First-principles data

MgAlGaSnAs4 [I-4], at 1 GPa by HISS => calculated electronic band gap 2.1 eV
Al3PtTaTi [Amm2] by HSEsol => calculated electronic band gap 0.0 eV
AgLuFr2I6 [Fm-3m] by LDA => calculated electronic band gap 1.8 eV
Sr3Ag2Zn2P4 [P-3m1] by optB88-vdW => calculated electronic band gap 0.0 eV
AlGa3InAs5 [R3m] by HSE06 => calculated electronic band gap 0.9 eV
Ti2HfZn [I4/mmm], on the lattice of Ti2NbZn by HSE06 => calculated electronic band gap 0.0 eV
Mg3Sb2O8 [R-3m] by revM11 => calculated electronic band gap 9.1 eV
CdHf5 [P4/mmm], uniaxial strain ε = -1% along [100] by HSE06 => calculated electronic band gap 0.0 eV
Ge3Si5 [P-4m2], +1.2% biaxial strain in the (110) plane by GFN1-xTB (tight binding) => calculated electronic band gap 0.2 eV
Al2BP2As [P3m1], +0.5% biaxial strain in the (0001) plane by LDA => calculated electronic band gap 0.9 eV
Sn2Cd2SeTe3 [R3m] by HSE06 => calculated electronic band gap 0.0 eV
BiIn2P [P-4m2] by SCAN0 (remark: doubtful: the k-mesh, or the interpolation on it, may be too coarse) => calculated electronic band gap 0.5 eV
TaPO5 [P4/nmm], under an applied pressure of 20 GPa by HSE12s => calculated electronic band gap 5.7 eV
LuSb2O4Cl [P4/mmm], +2.4% biaxial strain in the (100) plane by PBEsol (remark: doubtful: two programs disagree under PBEsol) => calculated electronic band gap 0.8 eV
HfCaNa2Te4 [P2/m] by rev-vdW-DF2 => calculated electronic band gap 0.2 eV
AlPd2 [I4/mmm] by HSE06 => calculated electronic band gap 0.0 eV
TaWTiC3 [P3m1] by r²SCAN+SOC => calculated electronic band gap 0.0 eV
AuPtNb2 [P4/mmm], cell parameters taken from Nb2PtNi by r2SCAN => calculated electronic band gap 0.0 eV
AlCuW2 [Pmmm], cell parameters taken from Ti2CuAl by HSE12 => calculated electronic band gap 0.0 eV
TaAgO3 [C2/m], (010) plane strained biaxially by -0.8% by HSE06 => calculated electronic band gap 3.3 eV
Tl2NaKO2 [Cm] by LDA => calculated electronic band gap 0.9 eV
HfCu2As2 [P-3m1] by HSE06 => calculated electronic band gap 0.0 eV
InGa5P3Sb3 [P3m1], -3% biaxial strain in the (11-20) plane, other dimensions held by r2SCAN => calculated electronic band gap 0.0 eV
SnCu2Au2Sb [I4mm] by r²SCAN+SOC => calculated electronic band gap 0.0 eV
InCuCd2S4 [I-42m] by HSE06 => calculated electronic band gap 1.5 eV
AlAsSiSe [P3m1] by HSE06+D3 => calculated electronic band gap 1.7 eV
2H-WSe2 [P63/mmc], +6.75% shear strain between [1-100] and [11-20] by rVV10 => calculated electronic band gap 0.9 eV [experiment: unstrained WSe2 (P63/mmc): band gap = 1.2 eV (indirect)]
Zn2MgLa [Amm2] by r²SCAN+SOC => calculated electronic band gap 0.0 eV [experiment: Zn2MgLa (phase not stated): band gap = 0 eV (a metal, no gap)]
Al2InScO6 [P-3m1] by HSE06 => calculated electronic band gap 4.7 eV
Cd4Zn2SeTe5 [P3m1], (0001) plane strained biaxially by +1.5% by PBEsol => calculated electronic band gap 0.5 eV
half-Heusler IrTaGe, (110) plane strained biaxially by +2.4% by HSE06 => calculated electronic band gap 1.5 eV [experiment: unstrained IrTaGe (cubic half-Heusler (LiAlSi-type), F-43m): band gap = 1.64 eV (ceramic, 300 K, UV-vis diffuse reflectance)]
AuIn2ScO6 [P-1] by PBEsol => calculated electronic band gap 1.7 eV